Computed values

## orthorhombic O8TaW3 in Pmmm, orthorhombic, -2.25% biaxial (100) strain at constant perpendicular cell length
DFT (LDA) results
mean density of states in a window of roughly ±0.4 eV centred on EF: 0.389 states/eV per atom

## T2-Al2C2Mg, -2.4% biaxial (11-20) strain at constant perpendicular cell length
DFT (LDA) results
average electron effective mass: 0.36 m₀

## orthorhombic AlGaPSb in Pmm2, orthorhombic, (010) in-plane biaxial strain of -2%
PET-OMat-S+D3(BJ) (machine-learned potential) results
strain energy: 8.573 meV per atom
mean biaxial stress (tension positive): -2.785 GPa

## LaPb2TaO6 in R-3
DFT (PBEsol) results
remark: doubtful: it includes the strain energy of another functional's geometry
E_f: -2.41 eV per atom

## tetragonal MoO6W in P4mm, tetragonal, (001) in-plane biaxial strain of -1.6%
SevenNet-0 (machine-learned potential) results
volume: 14.3 Å3/atom

## cubic GeTi in Fm-3m, cubic
DFT (PBE) results
remark: without LO-TO splitting
highest optical phonon frequency at Γ: 288 cm-1

## CuInTe2 in R3m
RPBE results
remark: doubtful: it includes the strain energy of another functional's geometry
E_f: -0.22 eV per atom
expt.: CuInTe2 (I-42d): formation enthalpy -107.1 kJ/mol

## rhombohedral NSiTaZr in R3m, rhombohedral
WC results
mean density of states in a window of roughly ±0.2 eV centred on EF: 0.379 states/eV per atom
mean Fermi velocity ⟨vF⟩: 4.086 10⁵ m/s

## cubic sodium monoxide in Pn-3m, cubic, in the unit cell of Ag2O
DFT (PBEsol) results
calculated minimum direct band gap: 0.763 eV

## Na3Li4VO6 in R3
PBE+U results
E_f: -2.02 eV per atom

## tetragonal Co3Fe2Ni3 in P-4m2, tetragonal, -3% biaxial (001) strain at constant perpendicular cell length
DFT (PBE) results
calculated band gap: 0.00 eV

## orthorhombic AlAs2B in Pmm2, orthorhombic
rev-vdW-DF2 results
volume: 21.9 Å3/atom

## orthorhombic Ag2GaInTe4 in Aem2, orthorhombic
DFT (PBE) results
E_f: -0.26 eV per atom

## WZ aluminium arsenide
MS2 results
calculated band gap: 2.11 eV
expt.: AlAs (F-43m): band gap 2.23 eV (4 K)

## Ba2HgGa2O6 in R-3m
MACE-MPA-0 (machine-learned potential) results
volume: 18.0 Å3/atom

## monoclinic Hf2S7SeW2 in Pm, monoclinic
r2SCAN+D3(BJ) results
E_f: -1.14 eV per atom